Within MS2, CaIrO3 in Cmcm is found to have a magnetization M of 0.20 μB/atom. When it is measured, the saturation moment per atom is 0.008 μB (polycrystal, 5 K, SQUID magnetometry).
Within DFT (r2SCAN), the ScHfRuCo(110) surface in P4mm, no. 99 (slab thickness = 4.5 Å) is found to have a magnetization M of 0.30 μB/atom.
the Cs<sub>2</sub>K<sub>2</sub>OsO<sub>4</sub>(010) surface in C2/m, no. 12 (slab thickness = 6.4 Å) was studied in hybrid DFT (HSE06), where its magnetization M equals 0.22 μB/atom.
the Co<sub>2</sub>WSi<sub>2</sub>(100) surface in I4/mmm, no. 139 (slab thickness = 3.5 Å) was studied in HSE12s, where its magnetization M equals 0.97 μB/atom.
Ni<sub>5</sub>O<sub>8</sub> in C2/m, no. 12 was studied in HSE12s (remark: not the ground state), where its magnetization M equals 0.31 μB/atom.
the SrMnTeO<sub>6</sub>(11-20) surface in P312, no. 149 (slab thickness = 7.6 Å) was studied in r2SCAN+rVV10, where its magnetization M equals 0.33 μB/atom.
Within DFT (PBEsol), the PdNi<sub>3</sub>(010) surface in C2/m, no. 12 (slab thickness = 5.2 Å) is found to have a magnetization M of 0.64 μB/atom.
Within DFT (LDA), the RuCo<sub>2</sub>Al(110) surface in Fm-3m, no. 225 (slab thickness = 8.2 Å) is found to have a magnetization M of 0.83 μB/atom.
The (110) surface of Cs2KNiF6 in Fm-3m (12.5 Å film) was studied in DFT (r2SCAN) (remark: doubtful), where its magnetization M equals 0.17 μB/atom.
the Pt<sub>2</sub>NiCu<sub>5</sub>(11-20) surface in R3m, no. 160 (slab thickness = 6.6 Å) was studied in DFT (r2SCAN), where its magnetization M equals 0.17 μB/atom.
post-perovskite NaCoF<sub>3</sub> was studied in DFT (PBEsol), where its magnetization M equals 0.60 μB/atom.
Sr<sub>2</sub>TiMnSe<sub>6</sub> in P-3m1, no. 164 was studied in TM, where its magnetization M equals 0.28 μB/atom.